B20 CoSi [P2₁3, No. 198] / PBE / volume per atom: 10.9 A^3/atom
ordered Bi₂S₁.₅Te₁.₅ [Cm, No. 8] / MACE-MPA-0 (machine-learned potential) / volume per atom: 32.2 A^3/atom
Al5GaAs2Sb4 [C2] / LDA (remark: doubtful) / volume per atom: 26.2 A^3/atom
VCl3 [R-3] / PBE+D3(BJ) / volume per atom: 21.8 A^3/atom [experiment: volume 22.62 Å³/atom (diffraction)]
AlGaCuO₄ [Cm, No. 8] / PBE / volume per atom: 10.7 A^3/atom
ScInO₃ [R3c, No. 161] / LDA / volume per atom: 11.9 A^3/atom
Ba₂Ag₂CS [P6̄m2, No. 187] / PBEsol / volume per atom: 23.0 A^3/atom
Zn2SeS [P-4m2] / PET-MAD-S 1.6 (machine-learned potential) / volume per atom: 21.1 A^3/atom
ordered Cs₀.₅Rb₀.₅CdBr₃ [Fm3̄m, No. 225] / PET-OMat-S (machine-learned potential) / volume per atom: 35.2 A^3/atom
Hf2TiGeO8 [P2] / PBE+U / volume per atom: 12.8 A^3/atom
ordered W₀.₅Mo₀.₅N [P3m1, No. 156] / PET-MAD-S 1.6 (machine-learned potential) / volume per atom: 11.8 A^3/atom
HgGeNAs [P3m1, No. 156] / PET-OMat-S (machine-learned potential) / volume per atom: 20.7 A^3/atom